Calculated properties

According to r²SCAN, ScAl [#63] has a volume of 20.1 Å3/atom.
At the r²SCAN+rVV10 level, Cs$_{2}$NaAcI$_{6}$ [#14] shows a formation energy per atom of -1.75 eV per atom.
According to HSE06, Ba3Mn2O8 [R-3m] has a calculated bandgap of 3.51 eV.
At the the learned potential PET-OMATPES, at its own relaxed structure and not DFT's level, V$_{2}$CoH$_{6}$ [#71] shows a MLIP-relaxed volume of 6.07 Å3/atom, a formation energy from a machine learning potential at its own optimized geometries of -0.101 eV per atom and a MLIP energy above competing phases (MLIP-relaxed structures) of 59 meV atom⁻¹.
At the r²SCAN level, BMoO4 [I4_1/amd] shows a rigidity modulus of 134 GPa and a Young's modulus of 343 GPa.
According to HSE06, bromosilane [#14] has a calculated bandgap of 5.99 eV.
According to HSE06, sodium gallate [#33] has a calculated bandgap of 4.66 eV.
At the r²SCAN+rVV10 level, AgFeS2 [P-4m2] shows a calculated density of 4.62 g/cm3 and a cohesive energy of 3.96 eV per atom. As measured, AgFeS2 (chalcopyrite, I-42d) has a density of 4.53 g/cm³.
At the r²SCAN level, CrFe2Ni [P4/mmm] shows a maximum on-site magnetic moment of 2.93 μB, a magnetic polarization J of 0.47 T and a magnitude of the spin polarisation of the Fermi-level density of states of 79 %.
At the HSEsol level, Tl$_{3}$SbS$_{4}$ [#217] shows a volume of 28.0 Å3/atom. In the lab, Tl3SbS4 (P1) shows a volume of 27.74 Å³/atom (diffraction).
At the r²SCAN+U+rVV10 level, CoIBr [#24] shows a maximum altermagnetic spin splitting of 0.53 eV, an average AM spin splitting of 0.083 eV and an energy by which the lowest altermagnetic ordering is favored over its best non-AM competitor of 6.3 meV per magnetic atom.
At the PBE level, Sc$_{4}$Ir$_{5}$In [#166] shows a magnetic moment per atom of 0.00 Bohr magnetons per atom.
According to vdW-DF-cx, ZrTiCl [P-3m1] has a formation energy per atom of -0.81 eV per atom.
According to r²SCAN+D4, C$_{4}$H$_{6}$S$_{4}$ [#2] has a calculated density of 1.65 g/cm3 and an E$_{compound}$ − E$_{competing}$ phases of 161 meV atom⁻¹.
According to r²SCAN, LiVF$_{3}$ [#166] has a volume of 9.5 Å3/atom.
At the r²SCAN level, CuPdO$_{2}$ [#98] shows a calculated density of 7.24 g/cm3, an E$_{compound}$ − E$_{competing}$ phases of -33 meV atom⁻¹ and a cohesive energy of 4.13 eV per atom.